* W₃Mo [Cmmm]: PET-MAD-S 1.6 (machine-learned potential) cell volume per atom 15.9 A^3/atom
* W₂MoS₃Se₃ [Cm]: LDA cell volume per atom 18.3 A^3/atom
* RuIrSi₄ [R-3m]: PET-OMat-S (machine-learned potential) (remark: doubtful: it relaxed to a cell whose proportions differ from the given one's by over 8%) cell volume per atom 15.5 A^3/atom
* L12 Ni₃Fe [Pm-3m]: PBE cell volume per atom 11.1 A^3/atom; vs measured: volume 11.14 Å³/atom (diffraction)
* B₆AsN₅ [P31m]: GFN1-xTB (tight binding) cell volume per atom 7.1 A^3/atom
* MoSi₃C₄ [P3m1]: PBEsol cell volume per atom 10.9 A^3/atom
* RuRhCo2 [P4/mmm]: PBE cell volume per atom 12.4 A^3/atom
* GeSiO₄ [C222₁]: PBEsol cell volume per atom 14.5 A^3/atom
* Zr₂SnGeO₈ [P2/m]: rigid-ion Morse (force field) cell volume per atom 11.7 A^3/atom
* NiFe [R-3m]: EAM (force field) cell volume per atom 10.6 A^3/atom; vs measured: NiFe (P4/mmm): volume 11.49 Å³/atom (diffraction)
* GaAl5As6 [C2/m]: SevenNet-0 (machine-learned potential) cell volume per atom 18.9 A^3/atom
* β-quartz GeO₂: MACE-MPA-0+D3(BJ) (machine-learned potential) cell volume per atom 16.5 A^3/atom; vs measured: GeO2 (P42/mnm): volume 9.26 Å³/atom (diffraction)
* HfTaN₂ [P-6m2]: PET-OMat-S (machine-learned potential) cell volume per atom 11.1 A^3/atom
* Y2InCu3O6 [C2/m]: LDA cell volume per atom 14.3 A^3/atom
* ilmenite-type MgGeO3 [R-3]: MACE-MPA-0 (machine-learned potential) cell volume per atom 10.1 A^3/atom; vs measured: volume 9.67 Å³/atom (diffraction)
* Si₂SnGe [P-4m2]: LDA cell volume per atom 23.8 A^3/atom